According to GFN1-xTB (tight binding), Nb2CrSe4 (niobium chromium selenide) (C2/m) (uniaxial strain ε = -1% along [100]) has a density of states within about 0.2 eV of the Fermi level of 1.733 states/eV per atom, an energy relative to the unstrained cell of 0.751 meV/atom and a uniaxial stress, positive in tension of -1.319 GPa.

When unstrained Co3S4 (linnaeite, Fd-3m) is measured, the density is 4.8 g/cm³. According to DFT-PBE, Co3S4 (cobalt sulfide) (Fd-3m) (+2% (001) biaxial strain) has a density of 4.968 g/cm³, a mean distance to the nearest neighbour of 2.178 Å, a shortest distance from S to its first shell of neighbours of 2.147 Å, a longest distance from S to its first shell of neighbours of 2.276 Å and a strain normal to the (001) plane of -2.156 %.

According to r²SCAN+rVV10, GeBi3SbTe7 (P3m1) has an electron effective mass of 0.15 m_e.

At the HSE06@PBE level, a two-dimensional (2D) nanosheet of WRe2S3Se3 (strained +1% along both in-plane axes) shows a calculated band gap of 0.87 eV.

Experiment gives BaLi2SnSe4 (I-42m) a band gap of 2.18 eV (powder). At the DFT-PBE level, BaLi2SnSe4 (barium lithium tin selenide) (P-42_1m) shows a calculated band gap of 0.00 eV.

At the DFT (r2SCAN) level, ZrNbO4 (zirconium niobium oxide) (P-4m2) shows a density of 6.285 g/cm³, a mean distance to the nearest neighbour of 2.053 Å, a lattice constant a of 3.575 Å, a lattice constant c of 5.129 Å and a mean distance from the Nb site to its 4 nearest neighbours of 2.038 Å.

When MgGeN2 (Pna21) is measured, the band gap is 4.28 eV (film, optical transmittance). According to DFT-PBEsol, MgGeN2 (P-6m2) has a calculated band gap of 0.00 eV.

According to PET-OMat-S (machine-learned potential), ScNbC2 (scandium niobium carbide) (R-3m) has a volume of 11.9 Å³/atom.

At the DFT-PBEsol level, Nb2MoGeSi5 (Cm) shows a volume of 14.3 Å³/atom.

At the rev-vdW-DF2 level, Na4H3F (Pm-3m) (uniaxial strain ε = +1% along [110]) shows a volume of 13.8 Å³/atom.

According to DFT (r2SCAN), HfZr3O8 (hafnium zirconium oxide) (C2/m) (at 8 gigapascals) has a lattice constant a of 11.79 Å, a lattice constant b of 3.556 Å, a lattice constant c of 6.159 Å, a density of 7.575 g/cm³, a mean distance to the nearest neighbour of 2.169 Å and a shortest distance from Hf to its first shell of neighbours of 2.159 Å.

At the PET-OMat-S (machine-learned potential) level, intermetallic MnFe3Co2Ni2 (Fmmm) (+2% (001) biaxial strain) shows an energy relative to the unstrained cell of 7.586 meV/atom and a mean in-plane stress, positive in tension of 5.052 GPa.

At the DFT-PBEsol level, Ge5SiN8 (R-3m) shows a volume of 9.7 Å³/atom.

At the DFT-PBE level, In4NP3 (R3m) shows a shear modulus (Hill average) of 28.14 GPa, a Young's modulus (Hill average) of 73.87 GPa, an elastic constant C11 of 103.5 GPa, an elastic constant C12 of 50.08 GPa, an elastic constant C13 of 38.07 GPa and an elastic constant C33 of 132.5 GPa.

At the DFT-PBEsol level, NbWAl (P-6m2) (remark: doubtful: the cell is unstable against strain in DFT) shows an elastic constant C11 of 345.0 GPa, an elastic constant C12 of 167.5 GPa, an elastic constant C13 of 58.50 GPa, an elastic constant C33 of 413.9 GPa and an elastic constant C44 of -58.68 GPa.

According to DFT-PBE, Sr2HfZrO6 (strontium hafnium zirconium oxide) (Amm2) has a calculated band gap of 3.56 eV.

At the SevenNet-0 (machine-learned potential) level, intermetallic CoPtNi3Al3 (Pm) shows a formation energy of -0.63 eV/atom.

At the DFT-PBE level, CuZnAlSb2 (Pmmm) shows a density of states at the Fermi level of 0.433 states/eV per atom.

At the MACE-MPA-0 (machine-learned potential) level, Y3ScO6 (yttrium scandium oxide) (R-3) shows a volume of 14.5 Å³/atom.

At the SevenNet-0 (machine-learned potential) level, In3AlO6 (indium aluminum oxide) (R3) shows a shear modulus (Hill average) of 64.16 GPa, a Young's modulus (Hill average) of 169.8 GPa, an elastic constant C11 of 278.1 GPa, an elastic constant C12 of 141.5 GPa, an elastic constant C13 of 103.7 GPa and an elastic constant C33 of 212.4 GPa.

At the PBE+U level, intermetallic Eu2PdIn8 (P4/mmm) shows a lattice constant a of 4.776 Å and a lattice constant c of 12.57 Å.

At the DFT (r2SCAN) level, 2H-BaMnO3 (P6_3/mmc) (non-spin-polarized) (remark: doubtful: it includes the strain energy of another functional's geometry) shows an energy relative to the ferromagnetic start of 1530 meV per Mn atom.

According to DFT (r2SCAN), GeSi3C3Sn (Cm) (+0.75% (001) biaxial strain) has a lattice constant a of 12.82 Å, a lattice constant b of 3.381 Å, a lattice constant c of 5.916 Å, a density of 4.556 g/cm³, a mean distance to the nearest neighbour of 1.981 Å and a shortest distance from Si to its first shell of neighbours of 1.886 Å.

According to DFT-PBEsol, Cs2NaCuO2 (cesium sodium copper oxide) (C2/m) has a formation energy of -1.03 eV/atom.

According to DFT (r2SCAN), NbTi3O8 (niobium titanium oxide) (P2/m) (+1% (010) biaxial strain) (remark: doubtful) has a density of states within about 0.4 eV of the Fermi level of 0.302 states/eV per atom.

At the DFT (LDA) level, K2LiVS4 (Fddd) (-2% biaxial strain in the (001) plane) shows an electron effective mass of 1.35 m_e.

At the r²SCAN+D3(BJ) level, InGaSe2 (indium gallium selenide) (P3m1) (-0.75% (0001) biaxial strain) shows a hole mass (harmonic mean over directions) of 0.335 m_e, an energy relative to the unstrained cell of 1.046 meV/atom and a mean in-plane stress, positive in tension of -0.791 GPa.

At the DFT (r2SCAN) level, a two-dimensional (2D) nanosheet of Sb2OS2 (+4.8% in-plane uniaxial strain perpendicular to the shortest lattice vector) shows an ionization potential of 5.62 eV.

At the PET-OMAD-S (machine-learned potential) level, a sheet of Tl2ClI (+6% biaxial strain in its plane) shows a lowest optical phonon at the zone centre (negative if imaginary) of -57.00 cm⁻¹.

According to DFT-PBE, LiCuS (P63/mmc) (+2% biaxial strain in the (0001) plane) has an electron effective mass of 0.14 m_e.

According to DFT-PBEsol, pyrochlore La2Ti2O7 (-1% (001) biaxial strain) has a lowest optical phonon at the zone centre (negative if imaginary) of -66.85 cm⁻¹.

According to PBE+D3(BJ), Al2B4N3P3 (Cm) (-1% biaxial strain in the (001) plane) has a volume of 12.5 Å³/atom.